{"compound": "Nb2TiGeC4", "space_group": "P3m1", "method": "vdW-DF3-opt2", "E_f [eV atom⁻¹]": 0.09}
{"compound": "TaCo", "space_group": "P2_1/m", "method": "r2SCAN", "density of electronic states g(E) within roughly 0.2 eV on either side of the Fermi level [states/eV per atom]": 0.417, "average electron speed at the Fermi level [10⁵ m/s]": 2.996, "G_H [GPa]": 101.8, "Young's modulus (Voigt–Reuss–Hill average) [GPa]": 268.6, "Poisson's ratio ν_H in the Hill approximation": 0.319, "speed of sound (longitudinal, polycrystalline) [km/s]": 5.206}
{"compound": "CdHg2ZnS4", "space_group": "Ama2", "method": "SevenNet-0 (machine-learned potential)", "G_H [GPa]": 15.11, "Young's modulus (Voigt–Reuss–Hill average) [GPa]": 41.31, "max. Γ phonon freq. (computed cell) [cm^-1]": 283.5, "energy difference ΔE with respect to the I-42m ordered configuration [meV atom⁻¹]": 10.19, "Poisson's ratio ν_H in the Hill approximation": 0.367, "speed of sound (longitudinal, polycrystalline) [km/s]": 3.509}
{"compound": "Y4IrTe3", "space_group": "Cmmm", "system": "Imma ordered phase", "method": "r2SCAN", "volume [A^3/atom]": 28.7}
{"compound": "Ba2TeSe2", "space_group": "I4/mmm", "method": "SG4", "volume [A^3/atom]": 32.8}
{"compound": "IrCu2Al4", "space_group": "Cmmm", "method": "MACE-MPA-0 (machine-learned potential)", "volume [A^3/atom]": 14.6}
{"compound": "Ca2AlO4", "space_group": "I4/mmm", "method": "SevenNet-l3i5 (machine-learned potential)", "volume [A^3/atom]": 11.8}
{"compound": "Nd2MnO4", "space_group": "I4/mmm", "method": "HSE06", "net spin moment [μB per atom]": 1.29}
{"compound": "ordered AlP0.5As0.5", "space_group": "P-4m2", "method": "optB86b-vdW", "remark": "doubtful: it includes the strain energy of another functional's geometry", "energy difference ΔE with respect to the I-42d ordered configuration [meV atom⁻¹]": 4.104}
{"compound": "Li2HfF6", "space_group": "P-31m", "system": "under 6 GPa pressure", "experimental value": "Li2HfF6 (P-31m) at ambient pressure: volume 11.06 Å³/atom (293 K, diffraction)", "method": "PBEsol", "volume [A^3/atom]": 10.1}
{"compound": "C5FeO5", "space_group": "C2/c", "experimental value": "volume 16.01 Å³/atom (diffraction)", "method": "r²SCAN+rVV10", "volume [A^3/atom]": 14.7}
{"compound": "VNi6Si", "space_group": "P4/mmm", "system": "uniaxial strain ε = +1.6% along [100]", "method": "MACE-MPA-0 (machine-learned potential)", "volume [A^3/atom]": 11.1}
{"compound": "Zr8Fe2InGa5", "space_group": "I4/mmm", "method": "PET-OMat-S (machine-learned potential)", "remark": "doubtful: it relaxed to a cell whose proportions differ from the given one's by over 8%", "volume [A^3/atom]": 18.8}
{"compound": "Pd5Al", "space_group": "Cmmm", "method": "PET-OMat-S (machine-learned potential)", "min. optical phonon freq. at Γ (imag. as negative) [cm^-1]": 111.7}
{"compound": "Sn6SSeTe4", "space_group": "P-3m1", "method": "vdW-DF2", "CBM effective mass [m_e]": 0.13}
{"compound": "Fe2Pt7", "space_group": "P-31m", "method": "EAM (force field)", "remark": "without LO-TO splitting", "highest Γ-point phonon frequency [cm^-1]": 212}
{"compound": "GeH3BCl5NSi", "space_group": "P2_1/m", "system": "under 1 GPa pressure", "method": "HSE06+D3", "volume [A^3/atom]": 19.0}
{"compound": "Zr2Au4Cd3", "space_group": "P-3m1", "method": "SOGGA", "E_f [eV atom⁻¹]": -0.38}
{"compound": "UHg2", "space_group": "P6/mmm", "method": "HSE06", "density of electronic states g(E) within roughly 0.2 eV on either side of the Fermi level [states/eV per atom]": 0.358, "electron spin polarization in an energy window around E_F [%]": 9.08, "maximum local spin moment [μ_B]": 2.790}
{"compound": "Hf2VSi2Ge", "space_group": "Cmmm", "method": "LDA", "remark": "doubtful: it includes the strain energy of another functional's geometry", "E_f [eV atom⁻¹]": -0.40}
{"compound": "C14H14Cl2CdN2O", "space_group": "P-1", "method": "mTASK", "calculated band gap [eV]": 2.74}
{"compound": "AgGaSe2O8", "space_group": "C2/m", "system": "uniaxial strain ε = +3.6% along [001]", "method": "PBEsol", "E_strain [meV atom⁻¹]": 1.163, "stress along the uniaxial loading direction (positive for tension) [GPa]": 1.048}
{"compound": "SrPbSn2O6", "space_group": "I-42m", "system": "(100) biaxial strain, ε_∥ = +3%, ε_⊥ = 0", "method": "LDA", "calculated E_g (direct) [eV]": 1.228}
{"compound": "Sn2Pb3Si3", "space_group": "Amm2", "system": "+1.5% equibiaxial strain in (001)", "method": "PBEsol", "volume [A^3/atom]": 31.3}